monoclinic RbKS5 (Cm), at 3 GPa by r2SCAN+SOC → average volume per atom 25.4 Å³ per atom
Ta2AlC MAX phase (P63/mmc), +2.4% biaxial strain in the (10-10) plane by PET-OMAD-S (machine-learned potential) → average volume per atom 14.6 Å³ per atom
orthorhombic Nb5Ni (Cmmm), at 10 GPa by vdW-DF3-opt1 → average volume per atom 15.7 Å³ per atom; vs experiment: Nb5Ni (Fd-3m) at ambient pressure: volume = 16.44 Å³/atom (diffraction)
monoclinic Cs2RbKCl4 (P2/m) by PET-MAD-S 1.6+D3(BJ) (machine-learned potential) → average volume per atom 37.0 Å³ per atom
tetragonal ZnO (P42/mnm) by DFT-PBEsol → average volume per atom 12.3 Å³ per atom; vs experiment: ZnO (P63mc): volume = 11.80 Å³/atom (diffraction)
monoclinic Zr2STe2Se (Cm) by r2SCAN+D3(BJ) → average volume per atom 27.9 Å³ per atom
Al7P6Sb (R3m) by DFT-HSE06 → average volume per atom 21.6 Å³ per atom
tetragonal SrPt2As2 (I4/mmm) by DFT (LDA) → average volume per atom 19.8 Å³ per atom
cubic perovskite KTaO3 by DFT (LDA) → average volume per atom 12.3 Å³ per atom; vs experiment: volume = 12.69 Å³/atom (298 K, diffraction)
monoclinic MnCdCl2 (C2/m) by DFT-HSE06 (remark: doubtful: it relaxed to a cell whose proportions differ from the given one's by over 8%) → average volume per atom 30.8 Å³ per atom
tetragonal LiO (P42/mnm), -1% biaxial strain in the (001) plane by PBEsol+D3(BJ) (remark: doubtful: it relaxed to a cell whose proportions differ from the given one's by over 8%) → average volume per atom 9.1 Å³ per atom; vs experiment: unstrained LiO (P63/mmc): volume = 8.37 Å³/atom (diffraction)
orthorhombic BaCu4As2 (Cmmm) by DFT-PBEsol → average volume per atom 17.7 Å³ per atom; vs experiment: BaCu4As2 (R-3m): volume = 18.09 Å³/atom (diffraction)
Cd2HgZn2S5 (R3m) by DFT-r2SCAN → average volume per atom 23.1 Å³ per atom
monoclinic Y3ScAl4Ge4 (Cm) by DFT-PBEsol → average volume per atom 19.3 Å³ per atom
IrAl (P3m1) by OFR2 → average volume per atom 14.2 Å³ per atom
monoclinic TiMoGe2Si2 (C2) by r2SCAN+rVV10+SOC → average volume per atom 14.5 Å³ per atom
cubic Ir2AlSi (Fm-3m) by DFT (LDA) → average volume per atom 13.2 Å³ per atom
monoclinic SO3 (P21/c), +1% biaxial strain in the (010) plane by r2SCAN+D3(BJ) → average volume per atom 13.2 Å³ per atom; vs experiment: unstrained SO3 (P21/c): volume = 13.78 Å³/atom (diffraction)
tetragonal TaVCrRu (P4mm) by BEEF-vdW → average volume per atom 14.3 Å³ per atom
GaB4As4Sb (Imm2) by PET-MAD-S 1.6 (machine-learned potential) → average volume per atom 16.1 Å³ per atom
hexagonal NbTiSi (P-62m) by HISS → average volume per atom 15.5 Å³ per atom
rhombohedral EuNi3 (R-3m) by DFT-PBEsol → average volume per atom 16.3 Å³ per atom
monoclinic Cs2KRbAu2P2 (Pm) by DFT (LDA) → average volume per atom 29.6 Å³ per atom
rhombohedral KGeH3 (R3m) by DFT-r2SCAN → average volume per atom 17.1 Å³ per atom
rutile RuO2, -0.75% biaxial strain in the (001) plane by r2SCAN+SOC → average volume per atom 10.3 Å³ per atom; vs experiment: unstrained RuO2 (P42/mnm): volume = 10.45 Å³/atom (diffraction)
HgF2 (Pnma) by DFT-r2SCAN → average volume per atom 13.0 Å³ per atom; vs experiment: HgF2 (Fm-3m): volume = 14.17 Å³/atom (diffraction)
tetragonal CaMgS2 (P4/mmm) by DFT (LDA) → average volume per atom 19.5 Å³ per atom
monoclinic La2Ti2O7 (C2/m) by DFT-r2SCAN → average volume per atom 16.5 Å³ per atom; vs experiment: La2Ti2O7 (P21): volume = 12.65 Å³/atom (diffraction)
tetragonal Rh2PdZn3 (P4/mmm), at 12 GPa by DFT-HSE06 → average volume per atom 12.8 Å³ per atom
inverse Heusler Ti2CoGe by DFT-r2SCAN → average volume per atom 14.0 Å³ per atom
trigonal AgCu3Pt2 (P3m1) by EAM (force field) → average volume per atom 13.5 Å³ per atom
monoclinic SrRu2S4O2 (C2) by r2SCAN+SOC → average volume per atom 18.9 Å³ per atom